fcc elemental silver | r2SCAN+rVV10 | V/N 17.0 Å3/atom; vs measured: volume 17.05 Å³/atom (293 K, diffraction)
cubic zinc telluride, (001) plane strained biaxially by +1.5% | PBE+D3 | V/N 29.6 Å3/atom; vs measured: unstrained ZnTe (F-43m): volume 28.22 Å³/atom (diffraction)
yttrium scandate (YScO₃) (space group P6₃/mmc, no. 194) | MACE-MPA-0 (machine-learned potential) | V/N 13.9 Å3/atom
Cd₅S₄Se (space group C2/m, no. 12) | SevenNet-l3i5 (machine-learned potential) | V/N 21.5 Å3/atom
Zr₂PbCaO₆ (space group P4mm, no. 99) | GGA-PBEsol | V/N 14.2 Å3/atom
W2MoSi6 (space group C222), +1% biaxial strain in the (001) plane | PET-OMAD-S+D3(BJ) (machine-learned potential) | V/N 13.0 Å3/atom
LaAu (space group Cmcm), -0.5% biaxial strain in the (001) plane | GGA-PBEsol | V/N 26.5 Å3/atom
cubic niobium monocarbide | revPBE | V/N 11.4 Å3/atom; vs measured: volume 11.16 Å³/atom (diffraction)
SnHfO₄ (space group Cmmm, no. 65) | SevenNet-l3i5 (machine-learned potential) | V/N 12.7 Å3/atom
SnSrSe₂ (space group R3̄m, no. 166) | GGA-PBE | V/N 30.0 Å3/atom
monoclinic hafnia | SevenNet-0 (machine-learned potential) | V/N 11.6 Å3/atom; vs measured: volume 11.53 Å³/atom (diffraction)
Al₂Ni₂CoTi (space group Amm2, no. 38), 4 GPa | PET-OMat-S (machine-learned potential) | V/N 12.3 Å3/atom
InPdLi₂ (space group F4̄3m, no. 216), +2% uniaxial strain parallel to [111] | RPBE | V/N 17.5 Å3/atom
Pd₂CoSi₆ (space group Immm, no. 71), 2.5 GPa | GGA-PBEsol | V/N 14.3 Å3/atom
Os₂Zr (space group P6₃/mmc, no. 194), 4.5 GPa | SevenNet-0 (machine-learned potential) | V/N 16.8 Å3/atom; vs measured: Os2Zr (P63/mmc) at ambient pressure: volume 16.57 Å³/atom (diffraction)
Zr2N2O (space group P1), -4.5% uniaxial strain along [001] | CHGNet 0.3.0 (machine-learned potential) | V/N 12.9 Å3/atom
Cu3Sn (space group P63/mmc), -1.5% uniaxial strain along [1-100] | MACE-MPA-0 (machine-learned potential) | V/N 14.4 Å3/atom; vs measured: unstrained Cu3Sn (Cmcm): volume 14.27 Å³/atom (293 K, diffraction)
titania-II, (010) plane strained biaxially by +1.5% | vdW-DF-cx | V/N 10.4 Å3/atom; vs measured: unstrained TiO2 (P42/mnm): volume 10.41 Å³/atom (diffraction)
In2CS (space group P3m1) | PBEsol+D3(BJ) | V/N 20.0 Å3/atom
silicon (Si) (space group Ia3̄, no. 206), (001) plane strained biaxially by +2% | GGA-PBE | V/N 19.0 Å3/atom; vs measured: unstrained Si (Ia-3): volume 18.26 Å³/atom (diffraction)
tetragonal perovskite PTO | GGA-PBEsol | V/N 12.7 Å3/atom; vs measured: volume 12.62 Å³/atom (298 K, diffraction)
NiCoSi₂ (space group P4/mmm, no. 123), (100) plane strained biaxially by -2.4% | GGA-PBEsol | V/N 10.6 Å3/atom
Zn₂HgBeTe₄ (space group C2, no. 5) | GGA-PBEsol | V/N 27.9 Å3/atom
rocksalt tin(II) sulfide (space group Fm3̄m, no. 225) | r2SCAN+SOC | V/N 24.4 Å3/atom; vs measured: volume 24.39 Å³/atom (diffraction)
Al4HfZrC5 (space group R3m), +0.8% biaxial strain in the (0001) plane | MACE-MPA-0 (machine-learned potential) | V/N 12.2 Å3/atom
AlInN₂ (space group Pmc2₁, no. 26), (001) plane strained biaxially by +1.6% | LDA | V/N 12.8 Å3/atom
AlScN₂ (space group P3m1, no. 156), +0.75% uniaxial strain parallel to [0001] | SevenNet-l3i5+D3(BJ) (machine-learned potential) | V/N 12.3 Å3/atom
NaK₃Te₂O₈ (space group P3̄m1, no. 164) | optB88-vdW | V/N 17.4 Å3/atom
Nb₂TiN₃ (space group P3̄m1, no. 164) | PET-OMAD-S (machine-learned potential) | V/N 10.1 Å3/atom
TiW2MoS8 (space group P3m1), +1.5% uniaxial strain along [11-20] | PBE+D3(BJ) | V/N 17.7 Å3/atom
RuRhCo2 (space group Cm), -1% biaxial strain in the (010) plane | GGA-PBE | V/N 12.3 Å3/atom
NaCl-type lanthanum phosphide | GGA-PBEsol | V/N 26.7 Å3/atom; vs measured: volume 27.18 Å³/atom (diffraction)